crystal, space group, method, remark, theoretical band gap [eV], experiment
GaCo2Ti2, Immm, r²SCAN, -, 0.0, -
Al2CoLa8, C2/m, r²SCAN, -, 0.0, -
PdCsH3, P63/mmc, HSE06, -, 0.0, -
NpGe2F8, C2/m, HSE06, -, 3.0, -
AgPbCdO4, Imma, HSE06, -, 0.8, -
Sr5CaBr12, C2/m, HSE06, -, 5.5, -
Bi3Y2La, P-3m1, HSE06, -, 0.0, -
Pd3Ta4Te16, C2/m, r²SCAN+rVV10, -, 0.0, "band gap = 0 eV (metallic, no gap)"
Al5C3N, P63/mmc, GW (G₀W₀@r²SCAN), -, 2.7, "Al5C3N (alloy, P63/mmc): band gap = 2.2 eV"
CoGaAlO4, P4122, HSE06, -, 4.2, -
AlAsBr6, C2/m, HSE06, -, 3.4, -
CaCu6Al5, Fddd, r²SCAN, -, 0.0, -
MnZnO3, Pnma, HSE06, -, 2.1, -
MgCu2-type Rh2Ba, -, HSE06, -, 0.0, "band gap = 0 eV (C15, a metal, no gap)"
FeCu3BiY2Sr3O12, Amm2, HSE06, -, 2.5, -
CsMgPdF6, Imma, HSE06, -, 2.8, -
TiPd2Si, Cmcm, HSE06, -, 0.0, -
potassium tetracyanopalladate, P21/c, HSE06, -, 5.5, -
UScRa2O6, Fm-3m, HSE06, -, 4.0, -
CsLaCo2Br8, R-3, HSE06, -, 3.7, -
Sr2CoB2O6, C2/m, HSE06, -, 4.7, "band gap = 3.5 eV (powder, UV-vis diffuse reflectance)"
Dy3TbLi4Te8, R-3m, HSE06, 4f levels left out, 1.5, -
TcCdAc2O6, C2/m, HSE06, -, 3.3, -
NiBaLiF6, Cc, r²SCAN+U, -, 1.4, -
AlGaIn2Se6, C2/c, r²SCAN+rVV10, -, 1.0, -
OsBaRb2O6, R-3, HSE06, -, 2.2, -
HgMnF6, R-3, HSE06, -, 4.4, -
RhAgF4, Cmmm, HSE06, -, 2.8, -
CaU2Si2O10(OH)2·5H2O, P21, HSE06, -, 4.0, -
C3H9Cl2CuNO2, P21/c, HSE06, -, 3.4, -
Rb3CmSb2O6, P-3m1, HSE06, -, 3.6, -
NpPb2O5, Immm, HSE06, -, 3.0, -